PtCuAgZn (No. 99)
functional: DFT-HSE06
Debye characteristic temperature from elastic data: 262.3 K

K5AuO2Te (No. 123)
functional: HSEsol
calculated energy gap: 2.45 eV

LaCd5 (No. 191)
functional: DFT-HSE06
V/N: 24.6 A^3/atom

AgCdSn (I4mm)
functional: DFT-r2SCAN
electronic density of states near the Fermi level (within about 0.2 eV): 0.366 states/eV per atom
intraband plasma frequency ω_p (isotropic average): 8.616 eV
intraband plasma frequency ω_p (E ∥ ab): 9.064 eV
bare c-axis plasma frequency ω_p,c: 7.641 eV
directionally averaged resistivity–mean free path product: 8.853 10⁻¹⁶ Ω m²
basal-plane ρλ: 8.057 10⁻¹⁶ Ω m²

MgIn2S2Te2 (No. 5)
functional: DFT (LDA)
calculated energy gap: 0.96 eV

SnPtS2Te2 (No. 156)
functional: SCAN
remark: doubtful: it includes the strain energy of another functional's geometry
E_f: -0.46 eV/atom

TiMo2CN2 (No. 107)
functional: DFT-r2SCAN
ρ_0λ along c: 69.39 10⁻¹⁶ Ω m²

CaHfSb2 (No. 160)
functional: HSE12
calculated energy gap: 0.00 eV

Ba2YZrO6 (No. 12), under biaxial strain of +1.2% in the (001) plane
functional: DFT-PBEsol
V/N: 15.7 A^3/atom

Au2In2BiSb (P-4m2)
functional: SCAN+rVV10
V/N: 24.8 A^3/atom

TaTiSi (No. 139)
functional: DFT-r2SCAN
mass density: 9.147 g/cm3
average nearest-neighbor distance: 2.608 Å
lattice parameter a: 3.612 Å
unit-cell edge length c: 14.30 Å
⟨d⟩ from the Ta site to its 5 NNs: 2.644 Å

BeZn3TeS3 (R3m)
functional: DFT-PBEsol
bulk elastic modulus: 72 GPa

Ba2BiSbO5 (P21)
functional: DFT-PBEsol
average electron effective mass: 0.60 m_e

Sc5In (No. 189)
functional: DFT-r2SCAN
V/N: 23.9 A^3/atom

C49 HfGe2, under biaxial strain of +1.5% in the (001) plane
functional: DFT-PBEsol
V/N: 17.7 A^3/atom
observed: unstrained HfGe2 (Cmcm): volume = 18.03 Å³/atom (diffraction)

AuBi (No. 63)
functional: DFT-r2SCAN
V/N: 26.4 A^3/atom

SnGe5 (No. 44), +4.5% biaxial (010) strain at constant perpendicular cell length
functional: vdW-DF3-opt1
electronic density of states near the Fermi level (within about 0.2 eV): 0.091 states/eV per atom

HfTi2C2N (No. 156)
functional: PET-OMat-S (machine-learned potential)
E_f: -1.22 eV/atom

MgAs2O6 (C2/m)
functional: DFT-r2SCAN
low-frequency dielectric constant: 20.0

V2MoN3 (R32), on the lattice of Ta2MoN3
functional: HSE12s
remark: without LO-TO splitting
top zone-centre optical mode: 513 cm-1

BeZn4SeTe4 (No. 44), +1.5% biaxial (100) strain at constant perpendicular cell length
functional: DFT-r2SCAN
low-frequency dielectric constant: 10.4

ordered CdSe0.6Te0.4 (No. 71)
functional: WC
V/N: 24.4 A^3/atom

HP3-SiS2, -4.5% [001] uniaxial strain
functional: DFT-r2SCAN
V/N: 22.2 A^3/atom
observed: unstrained SiS2 (I-42d): volume = 21.34 Å³/atom (diffraction)

LaNi3Cu2 (No. 191)
functional: DFT-r2SCAN
lowest Γ-point phonon frequency excluding acoustic modes (imaginary reported as negative): 51.39 cm-1

PdB (No. 164)
functional: MS0
electronic density of states near the Fermi level (within about 0.2 eV): 0.094 states/eV per atom

Sc6InYN8 (No. 160)
functional: TASK
calculated lowest direct bandgap: 1.865 eV

CaPdBi (No. 216)
functional: PET-OMAD-S (machine-learned potential)
bulk elastic modulus: 59 GPa

Rb2TeBr4I2 (No. 12)
functional: DFT-PBEsol
V/N: 37.3 A^3/atom

MoNi5 (Cmmm)
functional: DFT-PBEsol
lowest Γ-point phonon frequency excluding acoustic modes (imaginary reported as negative): 172.2 cm-1

TaIr2B4 (No. 71)
functional: DFT-PBEsol
E_f: -0.42 eV/atom

Ta3GaC (Cmcm)
functional: DFT-r2SCAN
V/N: 14.6 A^3/atom

Fe5Ga (C2/m), +1.6% uniaxial strain along [010]
functional: DFT-r2SCAN
remark: without LO-TO splitting
top zone-centre optical mode: 317 cm-1